Simulation summary

## CoCu3 in Pm-3m
DFT (PBEsol) results
mean atomic volume: 11.2 Å³ per atom

## δ′-Ti2N in I41/amd
DFT (PBE) results
mean atomic volume: 12.7 Å³ per atom
observed: volume 12.58 Å³/atom (diffraction)

## ordered YAl0.5In2.5 in I4/mmm, no. 139
PET-MAD-S 1.6 (machine-learned potential) results
mean atomic volume: 23.6 Å³ per atom

## Nb2WTa2 in Fmm2, no. 42
DFT (PBE) results
mean atomic volume: 17.7 Å³ per atom

## zeta-diiron nitride
PET-OMat-S (machine-learned potential) results
mean atomic volume: 9.2 Å³ per atom
observed: Fe2N (P-31m): volume 9.75 Å³/atom (diffraction)

## Al4In2PAs5 in Pm
PET-MAD-S 1.6 (machine-learned potential) results
mean atomic volume: 24.2 Å³ per atom

## pyrite-type HAlO2
DFT (PBEsol) results
mean atomic volume: 6.8 Å³ per atom
observed: HAlO2 (Pnma): volume 7.38 Å³/atom (diffraction)

## NbMoS4 in Cm
optB88-vdW results
mean atomic volume: 18.7 Å³ per atom

## ordered Si1.5Ge1.5N4 in C2, no. 5
PET-OMat-S (machine-learned potential) results
mean atomic volume: 10.7 Å³ per atom

## NiAuAg6In4 in Cm
DFT (PBEsol) results
mean atomic volume: 17.7 Å³ per atom

## Li4Sr3PbN4 in I-42m, no. 121
vdW-DF-C09 results
mean atomic volume: 17.8 Å³ per atom

## scheelite-type PbWO4 in I41/a
DFT (PBE) results
mean atomic volume: 15.7 Å³ per atom
observed: volume 14.91 Å³/atom (diffraction)